First-principles data

r2SCAN predicts that RbKPa<sub>2</sub>Si<sub>4</sub>O<sub>14</sub> (#38) has a volume of 17.0 Å³/atom.

PBE predicts that Cs<sub>4</sub>CrS<sub>5</sub> (#9) has a volume of 41.3 Å³/atom.

r2SCAN gives BaMnCuP2 (P4/nmm) a density of 5.20 g/cm³, an energy above competing phases of 17 meV/atom, a cohesive energy of 4.03 eV/atom and a states at Fermi level of 0.32 per eV per atom.

r2SCAN gives Mo<sub>3</sub>GaC (#221) a volume of 14.0 Å³/atom.

r2SCAN predicts that Ba2AgIrO6 (I4/m) has a largest atomic moment of 1.03 μB and a magnetisation of 0.00 T.

HSE06 gives Li<sub>2</sub>CN<sub>2</sub> (#139) a theoretical least direct gap of 4.89 eV.

r²SCAN+rVV10 gives KTa<sub>2</sub>Se<sub>6</sub> (#71) a volume of 23.1 Å³/atom.

When BaF2 (Fm-3m) is measured, the smallest direct gap is 11.0 eV (far-UV reflectance). HSE06 gives BaF<sub>2</sub> (#189) a theoretical least direct gap of 8.42 eV.

PBE predicts that NaNiFeF<sub>6</sub> (#146) has a theoretical band gap of 0.84 eV.

r2SCAN gives NaAg<sub>3</sub>O<sub>4</sub> (#12) a net moment of 0.00 μB/atom.

HSE06+D3 predicts that TiGeBr<sub>6</sub> (#5) has a theoretical band gap of 1.84 eV.

When La2Ni7 (P63/mmc) is measured, the formation enthalpy is -216 kJ/mol. r2SCAN gives La2Ni7 (R-3m) an energy of formation of -0.26 eV/atom.

r2SCAN predicts that Ag3Cl2F4 (C2/m) has a volume of 18.2 Å³/atom.

PBEsol gives TiWP (#62) an energy of formation of -0.80 eV/atom.

r²SCAN+U predicts that huntite-type B4Fe3O12Tb has a spin polarisation of a current along its best direction of 0.0 %, a largest altermagnetic splitting of 0.00 eV and a mean altermagnetic splitting of 0.000 eV.

r2SCAN predicts that CaRu2O6 (Pmn21) has a volume of 11.7 Å³/atom.